DFT results

Formula, Symmetry, System, expt., Method, Remark, Result
CI3F, Pnma, pressurized to 1.5 GPa, -, r2SCAN+rVV10, -, computed band gap Eg 1.9 eV
rubidium tetrachloroaurate, P21/c, -, RbAuCl4 (C2/c): volume = 29.33 Å³/atom (diffraction), DFT-LDA, -, atomic volume 26 Å^3/atom
K5PtCuO2, P4/mmm, constrained to the K5PtAuO2 lattice, -, GGA-PBEsol, -, compression modulus 24 GPa
LiLa2FeO6, R-3, "under uniaxial strain of +1.5% in the [0001] direction, other dimensions fixed", -, LDA+U, not the ground state; doubtful, hole conductivity effective mass (directional harmonic mean) 1.310 m0
ordered InP0.8Sb0.2, I-4m2, under uniaxial strain of -0.75% in the [001] direction, -, PBE0, -, computed minimum direct energy gap 1.335 eV
In3Se, I4/mmm, -, -, MS1, -, density of states N(E) averaged over approximately EF ± 0.2 eV 0.326 states/eV per atom
SbGa3P2As2, R3m, -, -, r²SCAN, -, heat of formation -0.2 eV per atom
Ti3VN4, Cmmm, "biaxial ε∥ = -1.5%, (001) plane", -, r²SCAN, -, distance from titanium to the furthest atom in its first coordination sphere 2.102 Å; lattice strain perpendicular to the (001) planes 0.944 %
La3Ru2Ge3, C2/m, -, -, MS-PBEl, -, computed band gap Eg 0.0 eV
ScInPbCl6, P312, -, -, GGA-PBEsol, -, compression modulus 17 GPa
YLu3Cu4C4, Cmmm, -, -, r²SCAN, -, relative energy vs. I-42m ordering 1.882 meV per atom
Ba6MgCu, I4/mmm, -, -, HSE, -, C33 18.07 GPa; C44 8.38 GPa; Poisson's ratio (Voigt–Reuss–Hill average) 0.214; longitudinal wave velocity of the polycrystalline aggregate 2.409 km/s; polycrystalline transverse sound velocity 1.453 km/s; Debye temperature from elastic constants 128.0 K
Rh5Co, P-3m1, -, -, GGA-PBEsol, -, lattice constant a 2.653 Å; length of lattice vector c 12.86 Å; ρ 12.14 g/cm³; mean NN distance 2.602 Å; smallest first-neighbour distance of rhodium 2.550 Å; distance from rhodium to the furthest atom in its first coordination sphere 2.688 Å
AsNO2F6, C2/m, pressurized to 1 GPa, -, HSE06+D3, -, atomic volume 12 Å^3/atom
SrAu3Ni2, P6/mmm, -, -, vdW-DF-cx, -, heat of formation -0.2 eV per atom
Tl3CdBi, P21/m, -, -, GGA-PBEsol, -, computed band gap Eg 0.0 eV